First-principles data

At the r²SCAN level, Tl (P63/mmc) (-0.5% biaxial strain in the (0001) plane) (remark: doubtful: the k-mesh, or the interpolation on it, may be too coarse) shows a volume per atom of 30.0 Å³ per atom. As measured, unstrained Tl (P63/mmc) has a volume of 28.04 Å³/atom (5 K, diffraction).

According to PBE+D3(BJ), InTe (P63/mmc) has a B0 of 23 GPa. Measurements on InTe (I4/mcm) find a bulk modulus of 28.7 GPa (high-pressure diffraction).

According to PBE, Cs2I6Sn double perovskite (-1.5% uniaxial strain parallel to [111]) (remark: doubtful: the gap is so narrow that the bands may be inverted) has an orientationally averaged effective hole mass (harmonic average) of 0.984 m_e.

At the r2SCAN+rVV10 level, Mo3Te8W (Imm2) (biaxial ε∥ = +1%, (010) plane) shows a distance from tellurium to the furthest atom in its first coordination sphere of 2.734 Å and an out-of-plane strain ε⊥ for the (010) orientation of -0.499 %.

According to RPBE, Pt3S2Se4 (P-3m1) (remark: doubtful: it includes the strain energy of another functional's geometry) has a ΔHf of -0.22 eV/atom.

According to r²SCAN, rock-salt LaS (Fm-3m) has a density of states within about 0.2 eV of the Fermi energy of 0.544 states/eV per atom and a mean Fermi velocity ⟨vF⟩ of 7.373 10⁵ m/s.

According to PBEsol, A15 Cr3Si has a volume per atom of 11.1 Å³ per atom. When Cr3Si (Pm-3n) is measured, the volume is 11.81 Å³/atom (diffraction).

According to GW (G0W0@PBEsol), wurtzite MgO (P63mc) (under +4.5% shear between [11-20] and [1-100]) has a theoretical minimum direct band gap of 5.705 eV. Experiment gives unstrained MgO (magnesia, Fm-3m) a band gap of 7.8 eV.

At the PBEsol level, As2In4PSb (Cm) shows a ΔHf of -0.15 eV/atom.

According to MACE-MPA-0 (machine-learned potential), LaPdGa2 (Cmmm) (-1% uniaxial strain along [001]) has a volume per atom of 21.6 Å³ per atom.

According to PBE, CdO (Fm-3m) has a volume per atom of 13.6 Å³ per atom. In experiments on it, the volume is 12.94 Å³/atom (diffraction).

According to r²SCAN, OTe2Y2 (P-6m2) (+1% uniaxial strain parallel to [0001]) has a lattice parameter along the a axis of 3.998 Å, a unit cell dimension c of 10.11 Å, a density of 5.325 g/cm3, a mean nearest-neighbour distance of 2.736 Å, a min. Te–1NN distance of 3.021 Å and a distance from tellurium to the furthest atom in its first coordination sphere of 3.108 Å.

According to PBEsol, I3PbTl (Pm-3m) has an average electron effective mass of 0.16 m_e.

According to MACE-MPA-0 (machine-learned potential), BiLiO6Zr2 (R3) has a ΔHf of -2.72 eV/atom.

According to MACE-MPA-0 (machine-learned potential), InN3ScY (I4mm) (remark: without LO-TO splitting) has an ω_max(Γ) of 563 1/cm.

At the PBEsol level, TiMoN2O2 (C2/m) (+1% biaxial strain in the (010) plane) shows a volume per atom of 12.6 Å³ per atom.

At the PBEsol level, GeNi (P63/mmc) shows a speed of sound (longitudinal, polycrystalline) of 5.350 km/s, an aggregate shear-wave velocity VS of 2.583 km/s and a θD^el of 362.1 K.

According to SevenNet-0 (machine-learned potential), GeNi2Si (Pmc21) (under +2.25% shear between [001] and [010]) has a strain energy per atom of 1.443 meV/atom and a σ_shear of 1.586 GPa.

At the PBE+D3(BJ) level, Sb2Se2Te (R3m) shows a lowest zone-center optical phonon frequency (negative if imaginary) of 51.08 1/cm.

According to PBE, As2FGaHf (P-6m2) has a density of states within about 0.2 eV of the Fermi energy of 0.124 states/eV per atom.

According to MACE-MPA-0 (machine-learned potential), CoFe (R-3m) has a volume per atom of 11.6 Å³ per atom. As measured, CoFe (Pm-3m) has a volume of 11.66 Å³/atom (diffraction).

According to PBE, Ge7Si3 (Cm) has an average distance from the Si site to its 4 nearest neighbors of 2.418 Å.

At the PBE level, BiKO6Zr2 (C2/m) (remark: without LO-TO splitting) shows an ω_max(Γ) of 735 1/cm.

At the LDA level, B2FeNi (Amm2) (+2.4% uniaxial strain parallel to [010]) (remark: doubtful) shows a net magnetization of 0.12 μ_B/atom.